First-principles data

With GGA-PBE, we obtain for a two-dimensional (2D) nanosheet of BiInBr6 an IP of 7.07 eV. With GW (G0W0 from PBE), we obtain for AlSb a theoretical direct band gap of 1.959 eV. Measurements on it find a smallest direct gap of 2.22 eV (zincblende, 298 K, electroreflectance). Calculations on CaAl2SnO6 (R32) with r2SCAN meta-GGA yield a theoretical direct band gap of 1.727 eV. Calculations on EuCd2As2 (P-3m1) with GGA-PBE yield a magnetization M of 1.39 Bohr magnetons per atom. Experimentally, EuCd2As2 (P-3m1) has a saturation moment per atom of 1.4 μB (trigonal layered, 4 K, magnetometry). Calculations on ScCd2NbO6 (P4/mmm) (on the lattice of ScCd2VO6) with GGA-PBEsol yield a theoretical bandgap energy of 0.00 eV. With PBE+D3(BJ), we obtain for GaAs a Poisson's ratio (Hill) of 0.252, a Vickers hardness (empirical model) of 6.240 GPa, a vL (polycrystal) of 4.900 km/s, a transverse sound velocity vt of the polycrystalline aggregate of 2.824 km/s and a θD from elastic constants of 327.4 K. Measurements on GaAs (F-43m) find a Poisson's ratio of 0.24, a Knoop hardness of 750 kgf/mm² (300 K), a longitudinal speed of sound of 5150 m/s, or 5.15 km/s, a transverse speed of sound of 3.35 km/s (single crystal, 300 K, piezoelectrically active shear mode) and a Debye temperature of 345 K (cubic, 300 K). Calculations on NaPdSi2 (Cmcm) with PET-OMat-S (machine-learned potential) yield a bulk modulus B of 64 GPa. With r2SCAN+rVV10, we obtain for AlGaAsP (Pmm2) (-1.2% biaxial strain in the (010) plane) a volume of 21.0 Å3/atom.